First-principles data

We ran MS2 on MgHg4STe4 in Imm2 (-2% uniaxial strain along [001]) and found that its calculated band gap is 0.00 eV. When ScZn3InO6 in R3m (at 4 GPa) is calculated with PBEsol+U, the calculated band gap is 2.00 eV. We ran PBEsol on stannite Cu2HgSnS4 (-1% uniaxial strain along [110]) and found that its calculated band gap is 0.00 eV. In experiments on unstrained Cu2HgSnS4 (I-42m), the band gap is 0.83 eV (powder, UV/Vis/NIR diffuse reflectance). We ran HSE06 on Sr2Ni2Ru2Si3Ge in C2 (+0.75% biaxial strain in the (001) plane) and found that its calculated band gap is 0.00 eV. We ran HSE06 on B2 RhAl (+1% biaxial strain in the (111) plane) and found that its calculated band gap is 0.00 eV. When Li3AgBr2 in I4/mmm is calculated with LDA, the calculated band gap is 0.38 eV. We ran r2SCAN on Hf2CrN in R-3m and found that its calculated band gap is 0.00 eV. We ran LDA (VWN) on laitakarite (Bi4Se3) (+2% biaxial strain in the (0001) plane) and found that its calculated band gap is 0.00 eV. When MoS3 in Imma (-1% biaxial strain in the (001) plane) is calculated with HSE06, the calculated band gap is 0.00 eV. We ran rev-vdW-DF2 on SiC in P-6m2 (at 4 GPa) and found that its calculated band gap is 1.08 eV. In the lab, SiC (α, P63mc) at ambient pressure shows a band gap of 3.03 eV (0 K, indirect). We ran r2SCAN+rVV10 on SrPt4O8 in R-3m (on the lattice of SrNi4O8) and found that its calculated band gap is 0.00 eV. We ran PBEsol on Zn2PBr in I-42d (-0.5% uniaxial strain along [001]) and found that its calculated band gap is 1.73 eV. We ran HSE06 on Hg7S3SeTe3 in R3m (on the lattice of Cd7S3SeTe3) and found that its calculated band gap is 0.00 eV. When SrMnCoAs2 in F222 is calculated with HSE06, the calculated band gap is 0.00 eV. We ran PBEsol on Hf4InC2As in P-6m2 and found that its calculated band gap is 0.00 eV. When TiSi2C3 in P3m1 (-0.5% biaxial strain in the (10-10) plane) is calculated with RS-DDH, the calculated band gap is 1.80 eV. We ran rVV10 on AsPO2F6 in P-1 and found that its calculated band gap is 4.05 eV. When ordered Cs0.2Na0.8Cl in Immm is calculated with mTASK, the calculated band gap is 9.01 eV. When ordered Zr0.5Ti0.5O2 in C2 (-1.5% biaxial strain in the (001) plane) is calculated with SCAN, the calculated band gap is 2.92 eV. Experimentally, unstrained Zr0.5Ti0.5O2 (alloy, Pbcn) has a band gap of 3.65 eV (diffuse reflectance at room temperature). We ran r2SCAN+SOC on CaPdAuZn in R3m and found that its calculated band gap is 0.00 eV. When ZrRuAl2 in F-43m is calculated with MGGAC, the calculated band gap is 0.64 eV. We ran MS-PBEl on CoNi3 in R-3m and found that its calculated band gap is 0.00 eV. When Cd2HgZnS4 in R3m is calculated with HSE06, the calculated band gap is 1.62 eV. We ran r2SCANh on MgIn2O4 in Cmcm and found that its calculated band gap is 2.88 eV.